| Formula | Symmetry | Case | Theory | Remark | Result | observed |
|---|---|---|---|---|---|---|
| hexagonal GaSeF | P6₃mc, #186 | - | DFT-PBEsol | doubtful | lattice parameter c 7.225 angstrom | - |
| GaAl4N2P3 | R3m | +1.6% biaxial strain in the (10-10) plane | DFT (r2SCAN) | - | lattice parameter c 44.88 angstrom; density ρ 2.978 g/cm3; ⟨dNN⟩ 2.109 angstrom; distance from nitrogen to the closest atom in its first coordination shell 1.880 angstrom; first-shell N bond distance (max.) 2.167 angstrom; (101̄0) out-of-plane strain -1.130 % | - |
| Bi2Si3O9 | P63/m | +0.75% biaxial strain in the (10-10) plane | DFT (r2SCAN) | - | lattice parameter c 9.587 angstrom; density ρ 5.506 g/cm3; ⟨dNN⟩ 1.696 angstrom; distance from bismuth to the closest atom in its first coordination shell 2.153 angstrom; first-shell Bi bond distance (max.) 2.160 angstrom; (101̄0) out-of-plane strain -0.272 % | - |
| ScTiHf2Pd12 | I4/mmm | -1.5% uniaxial strain along [100] | DFT (r2SCAN) | - | lattice parameter c 15.93 angstrom; density ρ 11.65 g/cm3; ⟨dNN⟩ 2.745 angstrom; distance from hafnium to the closest atom in its first coordination shell 2.757 angstrom; first-shell Hf bond distance (max.) 2.817 angstrom; mean ε_trans 0.428 % | - |
| Ba2LaTaO6 | R-3 | +1.5% uniaxial strain along [1-100] | hybrid DFT (HSE06) | - | lattice parameter c 14.83 angstrom; density ρ 7.106 g/cm3; ⟨dNN⟩ 2.184 angstrom; distance from oxygen to the closest atom in its first coordination shell 1.999 angstrom; first-shell O bond distance (max.) 2.004 angstrom; mean ε_trans -0.587 % | - |
| rhombohedral In₃Bi₃Se₇S | R3m, #160 | biaxial ε∥ = +2.25%, (112̄0) plane | DFT (r2SCAN) | - | lattice parameter c 20.89 angstrom; density ρ 6.035 g/cm3; ⟨dNN⟩ 2.745 angstrom; distance from selenium to the closest atom in its first coordination shell 2.689 angstrom; first-shell Se bond distance (max.) 3.025 angstrom | - |
| tetragonal Ni₆CoSi₇ | P4/mmm, #123 | biaxial ε∥ = -1%, (100) plane | DFT (r2SCAN) | - | lattice parameter c 19.57 angstrom; density ρ 6.650 g/cm3; ⟨dNN⟩ 2.401 angstrom; distance from nickel to the closest atom in its first coordination shell 2.393 angstrom; first-shell Ni bond distance (max.) 2.439 angstrom; (100) out-of-plane strain 1.867 % | - |
| tetragonal CsMg₄SbAs₂ | P4/mmm, #123 | biaxial ε∥ = -1%, (100) plane | hybrid DFT (HSE06) | - | lattice parameter c 11.05 angstrom; density ρ 3.657 g/cm3; ⟨dNN⟩ 2.832 angstrom; distance from magnesium to the closest atom in its first coordination shell 2.621 angstrom; first-shell Mg bond distance (max.) 3.212 angstrom; (100) out-of-plane strain 0.295 % | - |
| rhombohedral LiCuPb₂Cl₆ | R3, #146 | - | DFT-PBEsol | doubtful | lattice parameter c 18.67 angstrom; average nearest-neighbor distance at the 6-coordinate Cu site 3.010 angstrom | - |
| tetragonal WNi₈ | I4/mmm, #139 | ε_[100] = -2.4%, uniaxial | DFT (r2SCAN) | - | lattice parameter c 3.593 angstrom; density ρ 11.14 g/cm3; ⟨dNN⟩ 2.418 angstrom; distance from tungsten to the closest atom in its first coordination shell 2.437 angstrom; first-shell W bond distance (max.) 2.504 angstrom; mean ε_trans 0.739 % | - |
| Ti5Te4 | I4/m | -1% uniaxial strain along [110] | DFT (r2SCAN) | - | lattice parameter c 3.766 angstrom; density ρ 6.400 g/cm3; ⟨dNN⟩ 2.791 angstrom; distance from tellurium to the closest atom in its first coordination shell 2.776 angstrom; first-shell Te bond distance (max.) 2.898 angstrom; mean ε_trans 0.301 % | unstrained Ti5Te4 (Ti5Te4 type, I4/m): a = 10.16, c = 3.77 Å |
| tetragonal La₂Fe₂O₃S₂ | I4/mmm, #139 | ε_[110] = +2.4%, uniaxial | DFT (r2SCAN) | doubtful: two programs disagree under PBEsol | lattice parameter c 17.82 angstrom; mean ε_trans -0.775 % | unstrained La2Fe2O3S2 (body-centred tetragonal layered oxychalcogenide, I4/mmm): a = 4.044, c = 17.895 Å (300 K, neutron powder diffraction) |
| Ge2Sb2Se5 | Cm | +1% uniaxial strain along [100] | DFT (r2SCAN) | doubtful: the cells may differ in a second way, such as a distortion that only some of them made, so their differences needn't come from the stated change | lattice parameter c 9.105 angstrom; density ρ 5.431 g/cm3; ⟨dNN⟩ 2.608 angstrom; distance from antimony to the closest atom in its first coordination shell 2.627 angstrom; first-shell Sb bond distance (max.) 3.122 angstrom; mean ε_trans -0.554 % | - |
| hexagonal ScInS₂ | P6₃/mmc, #194 | biaxial ε∥ = -0.5%, (101̄0) plane | hybrid DFT (HSE06) | - | lattice parameter c 14.87 angstrom; density ρ 4.143 g/cm3; ⟨dNN⟩ 2.723 angstrom; distance from indium to the closest atom in its first coordination shell 3.140 angstrom; first-shell In bond distance (max.) 3.150 angstrom; (101̄0) out-of-plane strain 0.292 % | - |
| trigonal potassium hexafluoroplatinate(IV) | P3̄m1, #164 | - | DFT (r2SCAN) | doubtful | lattice parameter c 4.552 angstrom | a = 5.76, c = 4.64 Å (trigonal) |
| hexagonal cadmium telluride | - | biaxial ε∥ = -1.6%, (101̄0) plane | DFT (r2SCAN) | - | lattice parameter c 7.475 angstrom; density ρ 5.737 g/cm3; ⟨dNN⟩ 2.824 angstrom; distance from cadmium to the closest atom in its first coordination shell 2.824 angstrom; first-shell Cd bond distance (max.) 2.835 angstrom; (101̄0) out-of-plane strain 1.650 % | unstrained CdTe (wurtzite, P63mc): a = 4.57, c = 7.47 Å (298 K), density 5.9 g/cm³ (300 K) |